Calculations on Se4 V1 Zr1 [P4/mmm] with DFT-PBEsol yield a net magnetization of 0.32 μ_B/atom. Calculations on CuGaSn2O6 [R3] with DFT (LDA) (remark: doubtful) yield a density of electronic states g(E) within roughly 0.2 eV on either side of the Fermi level of 0.185 states/eV per atom. With MACE-MPA-0 (machine-learned potential), we obtain for Cu1 S1 [P4_2/mmc] (uniaxial strain ∥ [110]: -1%) a V/N of 18.0 A^3/atom. In the lab, unstrained Cu1 S1 (P63/mmc) shows a volume of 17.01 Å³/atom (diffraction). With DFT-PBEsol, we obtain for Mn2 Ti2 V1 Zn3 [Amm2] (biaxially strained by +2% in the (001) plane) (remark: doubtful) a distance from titanium to the furthest atom in its first coordination sphere of 3.144 Å and a strain perpendicular to the (001) plane of -2.879 %. With PET-OMat-S (machine-learned potential), we obtain for Au1 In1 Sb2 [P3m1] an elastic stiffness coefficient c44 of 5.48 GPa. With r²SCAN+rVV10, we obtain for Ga1 N1 [P-6m2] a bulk modulus B0 of 101 GPa. When Ga1 N1 (hexagonal, P63mc) is measured, the bulk modulus is 194 GPa (Voigt average of measured single-crystal stiffnesses). Calculations on ScInN2 [P-3m1] with DFT-PBEsol (remark: doubtful: it includes the strain energy of another functional's geometry) yield a formation energy per atom of -0.97 eV atom⁻¹. With rev-vdW-DF2, we obtain for Mo2 Se1 Te7 W2 [P3m1] (biaxially strained by -2% in the (0001) plane) a lattice parameter along the a axis of 3.446 Å, a unit-cell edge length c of 28.27 Å, a ρ of 8.748 g/cm^3, a mean distance to the closest neighbouring atom of 2.699 Å, a shortest center-to-vertex distance in the W coordination polyhedron of 2.565 Å and a distance from tungsten to the furthest atom in its first coordination sphere of 2.736 Å. With DFT-PBE, we obtain for Ta4ZrN5 [P-6m2] a calculated E_gap of 0.00 eV. With HSE03, we obtain for Ag2BiO3 [Pc] a calculated Eg (direct) of 1.438 eV. In experiments on Ag2BiO3 (Pnn2), the optical gap is 1.25 eV (roughly, at an unstated temperature, by spectroscopic ellipsometry, on a polycrystal). Calculations on Fe1 Mn1 Ni3 Pd3 [Amm2] (uniaxial strain ∥ [010]: -0.75%) with DFT-PBE yield a net magnetization of 1.20 μ_B/atom. Calculations on Ba2 Ge3 P1 Pd4 [P4mm] with PW91 (remark: doubtful: the k-mesh, or the interpolation on it, may be too coarse) yield a density of electronic states g(E) within roughly 0.2 eV on either side of the Fermi level of 0.485 states/eV per atom. With HSE06@PBE, we obtain for a two-dimensional crystal of Te2 W1 an electron affinity (EA) of 3.11 eV. With DFT (LDA), we obtain for Ag3 In1 [P-6m2] a density of electronic states g(E) within roughly 0.2 eV on either side of the Fermi level of 0.271 states/eV per atom and an average electron speed at the Fermi level of 11.19 10⁵ m/s. With rev-vdW-DF2, we obtain for Mo1 Nb1 S4 [P-6m2] (biaxially strained by +4.5% in the (0001) plane) a density of electronic states g(E) within roughly 0.2 eV on either side of the Fermi level of 0.500 states/eV per atom. Calculations on a two-dimensional crystal of Ge1 S2 Sb2 Te2 with rVV10 (remark: doubtful) yield a VBM depth below vacuum of 6.36 eV. Calculations on Fe2 Mn2 Ni5 Pt1 [P4mm] (+1% [001] uniaxial strain, lateral dimensions fixed) with RPBE yield a density of electronic states g(E) within roughly 0.2 eV on either side of the Fermi level of 0.976 states/eV per atom, a spin polarization P close to the Fermi level of -48.37 % and a maximum local spin moment of 3.486 μB. Calculations on GaAlN2 [R3m] with PET-OMat-S (machine-learned potential) yield a V/N of 11.2 A^3/atom. Calculations on In3 P2 Sb1 [P3m1] (biaxially strained by +1% in the (0001) plane) with hybrid DFT (HSE06) yield a calculated E_gap of 0.00 eV. Calculations on a two-dimensional crystal of S2 V1 (using the VSe2 cell parameters) with DFT-PBE yield a mean distance to the closest neighbouring atom of 2.387 Å, a geometric thickness (center to center of the outermost atoms) of 2.801 Å and a ⟨dNN⟩ (S site, 3-fold coordination) of 2.387 Å. With AM05, we obtain for alpha-Sn [Fd-3m] a V/N of 35.2 A^3/atom. When Sn (Fd-3m) is measured, the volume is 34.19 Å³/atom (diffraction). Calculations on Ge2 Lu2 O5 [P-3m1] (at p = 2 GPa) with DFT-PBE yield a V/N of 14.1 A^3/atom. With DFT-PBE, we obtain for NbReSi4 [C2/m] a shortest center-to-vertex distance in the Nb coordination polyhedron of 2.644 Å and a distance from niobium to the furthest atom in its first coordination sphere of 2.655 Å. With DFT-PBE, we obtain for a two-dimensional crystal of S2 W1 (remark: without LO-TO splitting) a highest phonon wavenumber at q = 0 (without LO–TO splitting) of 426 1/cm. With PET-OMat-S (machine-learned potential), we obtain for Cu1 Ru1 Ti2 [P4/mmm] a G_Hill of 60.07 GPa, a polycrystalline Young's modulus (Hill) of 159.9 GPa, an elastic stiffness coefficient c11 of 265.1 GPa, an elastic stiffness coefficient c12 of 109.4 GPa, an elastic stiffness coefficient c13 of 128.0 GPa and an elastic stiffness coefficient c33 of 180.1 GPa. With DFT (r2SCAN), we obtain for Al1 As2 Ga2 P1 [P3m1] a lowest zone-center optical phonon frequency (negative if imaginary) of 60.76 1/cm, a direction-averaged optical dielectric constant of 9.736 and a zero-frequency electronic refractive index (directional average) of 3.120. Calculations on Ga2Al5As5Sb2 [R3m] with DFT (LDA) yield a V/N of 24.1 A^3/atom. Calculations on CoZnTe2 [P-4m2] (+3% biaxial strain in the (001) plane) with DFT-PBEsol yield a lattice parameter along the a axis of 4.286 Å, a unit-cell edge length c of 5.653 Å, a ρ of 6.067 g/cm^3, a mean distance to the closest neighbouring atom of 2.538 Å, a shortest center-to-vertex distance in the Zn coordination polyhedron of 2.631 Å and a distance from zinc to the furthest atom in its first coordination sphere of 2.631 Å. Calculations on cubic perovskite CsMnF3 (using the CsCdF3 cell parameters) with PET-OMat-S (machine-learned potential) yield a bulk modulus B0 of 33 GPa. Calculations on Bi2STe2 [R3m] with GLLB-SC yield an electron effective mass m* of 0.16 mₑ. With rVV10, we obtain for Pb1 S2 Se2 W1 [Cm] (remark: doubtful) a density of electronic states g(E) within roughly 0.2 eV on either side of the Fermi level of 0.271 states/eV per atom. Calculations on HfZr3O8 [P-4m2] (+1.2% uniaxial strain along [001]) with HSE06@PBE yield a calculated E_gap of 6.18 eV.